Simulation summary

1. MgZn4O5 (R3m), +0.5% biaxial strain in the (0001) plane: SevenNet-0 (machine-learned potential) energy relative to the unstrained structure 0.444 meV per atom, average of the two in-plane principal stresses (tension taken as positive) 1.143 GPa
2. monoclinic V3CN2 (C2/m, monoclinic): r2SCAN meta-GGA ρ_calc 6.121 g/cm^3, mean distance to the closest neighbouring atom 2.024 Å, a-axis length 9.233 Å, lattice parameter b 4.103 Å, length of lattice vector c 5.830 Å, interaxial angle β in the conventional cell 108.7 deg
3. tetragonal potassium tantalum niobium oxide K3TaNb2O9 (P4mm, tetragonal): DFT (PBE) hole effective mass (harmonic mean over directions) 1.775 mₑ
4. orthorhombic InAl2As2Sb (Imm2, orthorhombic), -3% uniaxial strain parallel to [001]: r2SCAN meta-GGA electron effective mass 0.10 mₑ
5. 2H-SnS2, +2% uniaxial strain parallel to [1-100]: PET-OMAD-S+D3(BJ) (machine-learned potential) energy relative to the unstrained structure 2.945 meV per atom, uniaxial stress (+ tensile, − compressive) 2.173 GPa
6. hexagonal Ta3SeI7 (P63mc, hexagonal), at a pressure of 2 GPa: B3LYP calculated E_g^dir 1.720 eV
7. rock-salt LaAs, at a pressure of 3 GPa: DFT (PBEsol) (remark: doubtful) density of states N(E) averaged over approximately E_F ± 0.2 eV 0.129 states/eV per atom
8. SrAl2TiO6 (I-42m): DFT (PBEsol) formation enthalpy -2.87 eV atom⁻¹
9. monoclinic ordered TiGe0.25Si1.75 (C2, monoclinic), +2% uniaxial strain parallel to [001]: DFT (PBEsol) volume 14.2 Å³ per atom
10. hexagonal ordered Ta0.5Nb0.5C (P-6m2, hexagonal): DFT (PBEsol) formation enthalpy -0.45 eV atom⁻¹
11. monoclinic intermetallic Mn3Fe4Co (C2/m, monoclinic): DFT (PBE) (remark: doubtful) density of states N(E) averaged over approximately E_F ± 0.2 eV 0.901 states/eV per atom, DOS spin polarization near E_F 49.41 %, max. atomic spin moment m_s 2.373 μB
12. rhombohedral ordered In0.5Ga0.5N (R3m, rhombohedral): WC wavenumber of the lowest-lying optical phonon at the Brillouin zone centre (negative if imaginary) 96.60 cm^-1
13. wurtzite AlN (P63mc), +1% biaxial strain in the (0001) plane: MEAM (force field) volume 10.5 Å³ per atom; vs lab value: unstrained AlN (P63mc): volume = 10.43 Å³/atom (diffraction)
14. TaSe2 (P63/mmc): PBE+D3(BJ) density of states N(E) averaged over approximately E_F ± 0.2 eV 0.813 states/eV per atom
15. tetragonal molybdenum phosphide Mo3P (I-42m, tetragonal), +0.8% uniaxial strain parallel to [100]: DFT (PBEsol) volume 14.3 Å³ per atom; vs lab value: unstrained Mo3P (I-42m): volume = 14.46 Å³/atom (173 K, diffraction)
16. tetragonal ordered PbZr0.5Ti0.5O3 (I4/m, tetragonal), -1.2% equibiaxial strain in (001): MACE-MPA-0 (machine-learned potential) volume 13.4 Å³ per atom
17. hexagonal InGaO3, -2% equibiaxial strain in (0001): PET-OMAD-S (machine-learned potential) volume 11.3 Å³ per atom; vs lab value: unstrained InGaO3 (P63/mmc): volume = 11.42 Å³/atom (diffraction)
18. orthorhombic Pb6C5Ge (Pmm2, orthorhombic): PET-OMAD-S (machine-learned potential) (remark: without LO-TO splitting) highest optical phonon frequency at Γ 551 cm^-1
19. AlGaCuS4, sheet: r2SCAN meta-GGA density of states N(E) averaged over approximately E_F ± 0.2 eV 0.287 states/eV per atom
20. tetragonal zinc lead selenide ZnPbSe2 (P4mm, tetragonal): HSE06 hybrid DFT calculated band gap 0.00 eV
21. tetragonal lead calcium vanadium oxide PbCaVO4 (I4mm, tetragonal): DFT-LDA total magnetic moment per atom 0.12 μB per atom
22. IrAg3 (Pnnm): DFT (PBE) calculated band gap 0.00 eV
23. tetragonal Cu2HgSiSe4 (I-4, tetragonal): PBE+D3 calculated band gap 0.19 eV
24. orthorhombic intermetallic Cu4PdNiSn2 (Pmm2, orthorhombic), -2% equibiaxial strain in (001): DFT (PBEsol) volume 13.7 Å³ per atom
25. rhombohedral ordered In0.5Al0.5P0.5As0.5 (R3m, rhombohedral), -1% equibiaxial strain in (0001): AM05 hole effective mass (harmonic mean over directions) 0.160 mₑ
26. antiperovskite Ti3AlC: DFT (PBE) wavenumber of the lowest-lying optical phonon at the Brillouin zone centre (negative if imaginary) 219.6 cm^-1
27. MgSiO3 ilmenite: SevenNet-0 (machine-learned potential) structural energy difference relative to the Imm2 form -130.4 meV per atom
28. w-BN (P63mc), +1.5% biaxial strain in the (10-10) plane: HSE06+D3(BJ) calculated E_g^dir 9.786 eV; vs lab value: BN (hexagonal (layered), P63/mmc): smallest direct gap = 6.42 eV (film, 300 K, photocurrent excitation spectroscopy)
29. trigonal SnSi5C3Ge3 (P3m1, trigonal): optB88-vdW density of states N(E) averaged over approximately E_F ± 0.4 eV 0.267 states/eV per atom
30. tetragonal intermetallic CoNiRhAl (I-4m2, tetragonal): DFT (PBEsol) total magnetic moment per atom 0.52 μB per atom
31. Ti2HF (P-4m2): DFT (PBEsol) density of states N(E) averaged over approximately E_F ± 0.2 eV 0.490 states/eV per atom, mean carrier speed at the Fermi energy 2.339 10⁵ m/s
32. orthorhombic tantalum molybdenum rhenium sulfide TaMo2ReS8 (Pmm2, orthorhombic), -1% equibiaxial strain in (010): r2SCAN+D3(BJ) energy relative to the unstrained structure 3.377 meV per atom, average of the two in-plane principal stresses (tension taken as positive) -2.945 GPa